{"compound": "α-AuO2F6", "method": "r²SCAN+D3(BJ)", "remark": "doubtful: two programs disagree under rev-vdW-DF2", "b-axis length [Å]": 4.962, "lattice parameter c [Å]": 5.074, "shortest center-to-vertex distance in the O coordination polyhedron [Å]": 1.165, "maximum first-shell bond length around oxygen [Å]": 1.165, "measured": "a = 4.935, b = 4.98, c = 5.013 Å (single crystal, 151 K, single-crystal X-ray diffraction, on the paper's own axes)"}
{"compound": "RbCoMnF6", "space_group": "C2/m", "method": "PBE+U", "largest single-site spin moment (m_max) [Bohr magnetons]": 3.870}
{"compound": "LiCO2", "space_group": "P21/c", "method": "DFT (LDA)", "formation energy from the elements [eV per atom]": -1.93, "measured": "formation enthalpy = -1375 kJ/mol for Li2C2O4 (powder, 298.15 K, solution calorimetry)"}
{"compound": "Tl2Te5", "space_group": "I4/m, no. 87", "method": "RPBE", "calculated min. direct gap [eV]": 0.478}
{"compound": "tetragonal hafnium oxide", "system": "-1% uniaxial strain along [001]", "method": "GW (G₀W₀@PBE)", "calculated VBM–CBM gap [eV]": 6.20, "measured": "unstrained HfO2 (monoclinic, P21/c): band gap = 6.0 eV (approximate)"}
{"compound": "AgCuPdAl", "space_group": "F-43m", "method": "PET-MAD-S 1.6 (machine-learned potential)", "lowest q = 0 optical phonon frequency ν_opt (minus sign if imaginary) [cm-1]": 133.3}
{"compound": "NaLiFe2F7", "space_group": "Imma", "method": "PBE+U", "cell parameter a [Å]": 7.432, "b-axis length [Å]": 10.74, "lattice parameter c [Å]": 7.140}
{"compound": "ReSSe", "space_group": "P-3m1, no. 164", "system": "on the lattice of NbSSe", "method": "rev-vdW-DF2", "nearest-neighbor distance averaged over all atoms [Å]": 2.450, "average Re-site bond length (6 nearest neighbors) [Å]": 2.473}
{"compound": "Ba2In2O5", "space_group": "Ima2", "system": "-2% uniaxial strain along [100]", "method": "DFT-PBEsol", "maximum first-shell bond length around indium [Å]": 2.265, "strain averaged over the two transverse directions [%]": 0.785}
{"compound": "K2LiOs2O6", "space_group": "R-3, no. 148", "system": "-0.8% uniaxial strain along [0001]", "method": "DFT-PBE", "cell parameter a [Å]": 5.449, "lattice parameter c [Å]": 18.26, "theoretical density [g/cm³]": 5.959, "nearest-neighbor distance averaged over all atoms [Å]": 2.162, "shortest center-to-vertex distance in the O coordination polyhedron [Å]": 2.002, "maximum first-shell bond length around oxygen [Å]": 2.009}
{"compound": "Li2AuGe", "space_group": "F-43m", "method": "DFT-PBEsol", "lowest q = 0 optical phonon frequency ν_opt (minus sign if imaginary) [cm-1]": 128.3}
{"compound": "TaBGe2", "space_group": "P3m1, no. 156", "method": "DFT-PBEsol", "lowest q = 0 optical phonon frequency ν_opt (minus sign if imaginary) [cm-1]": 115.2}